DFT results

Crystal  Symmetry  Case  Functional  Remark  Result  measured
Al2 As1 Sb1  Pmc2_1, No. 26  neutral aluminum vacancy (VAl) (site 2 of 2), 64-atom cell, from the pure elements  DFT-r2SCAN  -  formation energy 3.37 eV  -
Mo1 O8 W3  Cm, No. 8  neutral oxygen vacancy (VO) (site 4 of 8), 36-atom cell  DFT-HSE06  -  density of states within about 0.4 eV of the Fermi level 0.140 states/eV per atom  -
Sn1 Zr8  -  (110)-cut slab, about 14 Å thick ({100} on the underlying cubic axes), with Sc for the outermost Zr  DFT-PBEsol  -  work function 3.39 eV  -
Ag5 Pd4  C2/m, No. 12  platinum incorporated on the palladium sublattice (PtPd) (next to 8 Ag and 4 Pd), 1 in 16  BLYP  doubtful: it includes the strain energy of another functional's geometry  substitution energy 0.20 eV  -
Al4 La3 Si6  P-3m1, No. 164  neutral lanthanum vacancy (VLa) (12-fold site), 52-atom cell, from the pure elements  r²SCAN-L  doubtful: it includes the strain energy of another functional's geometry  formation energy 3.75 eV  -
Na3 Nb1 Se4  I-43m, No. 217  neutral niobium on the sodium site (NbNa), 32-atom cell  DD-r²SCANH  -  calculated gap between filled and empty levels 0.669 eV; net spin moment of the cell 2 μB; largest spin moment on one atom 1.260 μB  -
K1 S2 Tb1(11-20) surface  R-3m, No. 166  8.0 Å film  DFT-PBEsol  -  largest spin moment on one atom 5.874 μB  -
Ba1 O9 Sr2 Ti3  P-3m1, No. 164  neutral oxygen vacancy (VO) (site 1 of 2), 30-atom cell  DFT-r2SCAN  -  mean outward shift of the defect site's first shell of neighbours 0.126 Å; largest shift of a host atom 0.147 Å  -
Ta3Al  -  (010) film, about 10 Å thick (on the ordered crystal's own axes), with In for the outermost Al  HSE12  -  density of states within about 0.2 eV of the Fermi level 0.625 states/eV per atom  -
Sn2 Ti5  C2/m, No. 12  scandium incorporated on the titanium sublattice (ScTi) (site 1 of 3), 1 in 20  DFT-PBEsol  -  density of states within about 0.4 eV of the Fermi level 1.126 states/eV per atom  -
Mg1 N1 Sc2(10-10) surface  P6_3/mmc, No. 194  13.9 Å film  r²SCAN+rVV10  -  calculated band gap 0.00 eV  -
Ba1 Ca7 Pb16  Pm, No. 6  -  DFT-HSE06  -  volume 32.0 Å³ per atom  -
Au6 In1 Sc2  C2/m, No. 12  -  DFT-r2SCAN  -  volume 18.6 Å³ per atom  -
Hf3Co7Ni2  C2/m  neutral Hf vacancy (20-fold site), 36-atom cell, from the pure elements  MACE-MPA-0 (machine-learned potential)  -  formation energy 4.31 eV  -
Au9 Sn1  C2/m, No. 12  -  PET-OMat-S (machine-learned potential)  -  volume 18.6 Å³ per atom  -
Co1 Fe1 Ni2(11-20) surface  P-3m1, No. 164  3.7 Å film  PET-OMat-S (machine-learned potential)  -  surface energy 2.40 J/m²  -
CrB-type manganese monoboride(100) surface  -  7.3 Å film  DFT-HSE06  -  magnetic moment 1.58 μB per atom  -
Hf1 N4 Ti1 Zr2  C2/m, No. 12  neutral nitrogen vacancy (VN) (next to 1 Hf, 2 Ti and 3 Zr), 32-atom cell, from the pure elements  optPBE-vdW  doubtful: it includes the strain energy of another functional's geometry  formation energy 3.26 eV  -
N4 Sc2 Sn1 Zn1  Pm, No. 6  neutral tin on the scandium site (SnSc) (site 2 of 2), 32-atom cell, from the pure elements  DFT-HSE06  doubtful: it includes the strain energy of another functional's geometry  formation energy 5.05 eV  -
In1 Ir4 Y5(110) surface  P4/mmm, No. 123  4.7 Å film  DFT-HSE06  doubtful: it includes the strain energy of another functional's geometry  surface energy 1.17 J/m²  -
Cu1 Fe2 Zr3(110) surface  P4/mmm, No. 123  4.4 Å film  DFT-r2SCAN  -  surface energy 1.75 J/m²  -
As1 Rh1 Se1  P2_13, No. 198  -  DFT-HSE06  -  density 8.175 g/cm³; mean distance to the nearest neighbour 2.428 Å; lattice constant a 5.931 Å; mean distance from Se to its 4 nearest neighbours 2.476 Å  As1 Rh1 Se1 (pyrite type, Pa-3): density = 8.16 g/cm³ (298 K, X-ray density)
Mn1 P1 Pt5  P4/mmm, No. 123  -  DFT-r2SCAN  -  magnetic moment 0.68 μB per atom  saturation moment per atom = 0.6414 μB (layered tetragonal, single crystal, in a saturating field, 2 K, magnetisation)
Al1 Mg1 Rh2(110) surface  P4/mmm, No. 123  4.2 Å film  WC  -  work function 4.29 eV  -
Hf3 N4 Ti1  C2/m, No. 12  boron incorporated on the nitrogen sublattice (BN) (site 1 of 5), 1 in 24  DFT-PBEsol  -  density of states within about 0.4 eV of the Fermi level 0.340 states/eV per atom  -
Mo1 Se3 Ta1 Te1  Cm, No. 8  2D slab, 2 layers  DFT (LDA)  -  work function 5.47 eV  -
S4 Se4 Sn3 W1  R3m, No. 160  -  DFT-r2SCAN  -  lattice constant a 7.588 Å; lattice constant c 18.20 Å  -
In2 Ir1 Mg4 Pt1  P-6m2, No. 187  -  DFT-PBEsol  without LO-TO splitting  highest zone-center phonon 308 cm⁻¹  -
Ca3 In2 Mg3  P-62m, No. 189  -  DFT-r2SCAN  -  lattice constant a 7.985 Å; lattice constant c 4.272 Å  -
Mg8SbAs3N2  Amm2  -  r²SCAN+D4  doubtful: it includes the strain energy of another functional's geometry  energy of mixing from Mg4Sb2N and Mg4As2N in the I4/mmm structure 8.218 meV/atom  -
Au7 Ca1  Fm-3m, No. 225  neutral interstitial gold (Au_i), 32-atom cell, Ca-rich  TPSS  doubtful: it includes the strain energy of another functional's geometry  formation energy 2.19 eV  -
Pd2 Ti3(110) surface  P4/mmm, No. 123  8.0 Å film  r²SCAN+rVV10  doubtful: it includes the strain energy of another functional's geometry  surface energy 2.11 J/m²  -